Computed values

Task: estimate the GFN1-xTB (tight binding) result for SnSi7C8 (P3m1) (+1.5% uniaxial strain along [11-20]).
Answer: average volume per atom 11.6 A^3/atom

Q: What does PET-OMat-S (machine-learned potential) give for InB4N4P (R3m)?
A: The formation energy per atom is -0.23 eV per atom.

Q: What does DFT (PBE) give for ordered SrHf0.5Zr0.5O3 (Amm2, #38) (remark: doubtful)?
A: The me* is 0.59 m_0.

Task: estimate the WC result for manganese(II) chromite (MnCr2O4) (I41md, #109) ((100) in-plane biaxial strain of -1.5%).
Answer: computed E_gap 1.10 eV
In the lab, unstrained MnCr2O4 (Fd-3m) shows a band gap of 2.5 eV (single crystal, 10 K, optical conductivity onset from reflectivity).

Task: estimate the SCAN result for ordered CdS0.5Se0.5 (R3m, #160).
Answer: computed E_gap 1.08 eV

Task: estimate the DFT (PBEsol) result for a 2D slab of ScTeCl (in-plane εxx = εyy = +3%) (remark: doubtful).
Answer: E_vac − E_CBM 3.77 eV

Q: What does DFT (PBEsol) give for Ag3Cu3Sn2 (Pmm2)?
A: The density of states within about 0.2 eV of the Fermi energy is 0.263 states/eV per atom.

Q: What does PBE+D3(BJ) give for NaAgLi2H8N4 (C2, #5)?
A: The me* is 0.57 m_0.

Task: estimate the revTPSS result for ordered Ba0.5Sr0.5Sn0.75Si1.25 (Cm, #8) (remark: doubtful: it includes the strain energy of another functional's geometry).
Answer: formation energy per atom -0.43 eV per atom

Q: What does DFT (PBEsol) give for ordered W0.75Mo0.25 (R-3m, #166)?
A: The in-plane ρ0 × λ (⊥ c) is 7.798 10⁻¹⁶ Ω m² and the ρ0 × λ (∥ c) is 7.613 10⁻¹⁶ Ω m².

Task: estimate the HSE06@PBE result for ordered W0.5Mo0.5S1.75Se0.25 (P3m1, #156) ((0001) in-plane biaxial strain of -0.5%).
Answer: computed minimum vertical band gap 2.118 eV

Q: What does DFT (PBE) give for Li2MgSn intermetallic (P4/mmm, #123) (remark: without LO-TO splitting)?
A: The ω_max(Γ) is 342 cm-1.

Task: estimate the DFT (PBE) result for WC-type tantalum(III) nitride (remark: without LO-TO splitting).
Answer: ω_max(Γ) 529 cm-1

Q: What does DFT-LDA give for ordered InTe0.5S0.5 (Amm2, #38)?
A: The average volume per atom is 26.6 A^3/atom.

Q: What does DFT (PBEsol) give for anatase-type tin(IV) oxide (I41/amd, #141)?
A: The static εr is 9.6.
Experiment gives SnO2 (cassiterite, P42/mnm) a static permittivity of 14 (natural mineral, dielectric-liquid separation method).

Task: estimate the PET-MAD-S 1.6 (machine-learned potential) result for cupric selenide (CuSe) (F-43m, #216).
Answer: bulk modulus B0 81 GPa

Task: estimate the DFT-LDA result for Sr2TiGeO6 (Fm-3m) (remark: doubtful).
Answer: me* 1.50 m_0

Task: estimate the DFT-LDA result for the hafnium niobium carbide Hf3NbC4 (Pm-3m, #221).
Answer: average volume per atom 11.6 A^3/atom

Task: estimate the DFT-LDA result for Ge2Sc2Te5 (P-3m1) (+2.4% biaxial strain in the (0001) plane).
Answer: elastic strain energy 8.882 meV per atom and average of the two in-plane principal stresses (tension taken as positive) 2.113 GPa

Q: What does PET-OMat-S (machine-learned potential) give for the iridium cobalt nickel silicide IrCoNiSi6 (I4mm, #107)?
A: The bulk modulus B0 is 155 GPa.

Q: What does HSE06@PBE give for AlB2N3 (Amm2, #38)?
A: The computed minimum vertical band gap is 4.034 eV.

Task: estimate the MS2 result for ordered In0.4Ga0.4Al0.2P (C222, #21).
Answer: me* 0.20 m_0

Task: estimate the MACE-MPA-0 (machine-learned potential) result for AgB4Ge (Pmmm, #47).
Answer: min. optical phonon freq. at Γ (imag. as negative) -221.3 cm-1

Task: estimate the DFT (PBEsol) result for Sc2O2Se (I4/mmm) (at 15 GPa).
Answer: lattice parameter a 3.469 Å, c lattice constant 10.69 Å, calculated density 5.186 g cm⁻³, average nearest-neighbor distance 2.203 Å, minimum first-shell distance around Sc 2.014 Å and longest center-to-vertex distance in the Sc coordination polyhedron 2.014 Å

Q: What does revTPSS give for a 2D slab of ordered W0.75Mo0.25S1.75Te0.25 (in-plane εxx = εyy = +2.4%)?
A: The hole eff. mass (directional harmonic avg.) is 1.631 m_0.

Task: estimate the vdW-DF2 result for CaMn2Ge2 (I4/mmm).
Answer: density of states within about 0.2 eV of the Fermi energy 0.530 states/eV per atom, spin polarisation of the electronic states near the Fermi level -32.45 % and highest spin moment of any atom 2.423 μB
As measured, it has an ordered moment of 2.7 μB (for Mn, 2 K, neutron diffraction).

Q: What does SevenNet-0 (machine-learned potential) give for the zirconium aluminum phosphide Zr10Al3P3 (P-62m, #189)?
A: The formation energy per atom is -0.75 eV per atom.

Task: estimate the DFT-LDA result for ordered Ta0.75Nb0.25Ge (Pmmm, #47).
Answer: density of states within about 0.2 eV of the Fermi energy 0.673 states/eV per atom

Q: What does MACE-MPA-0+D3(BJ) (machine-learned potential) give for PbHgSeTe (R3m) (remark: without LO-TO splitting)?
A: The ω_max(Γ) is 140 cm-1.

Task: estimate the DFT (PBEsol) result for TiRuNiAl intermetallic (P4mm, #99).
Answer: average volume per atom 13.1 A^3/atom

Task: estimate the DFT (PBEsol) result for the gallium tantalum carbide GaTaC2 (P63mc, #186).
Answer: computed minimum vertical band gap 1.068 eV

Task: estimate the rev-vdW-DF2 result for Ge2SbGaTe5 (P3m1, #156) (-1.2% [0001] uniaxial strain).
Answer: lattice parameter a 4.210 Å, c lattice constant 16.57 Å, calculated density 6.364 g cm⁻³, average nearest-neighbor distance 2.929 Å, minimum first-shell distance around Sb 3.003 Å and longest center-to-vertex distance in the Sb coordination polyhedron 3.188 Å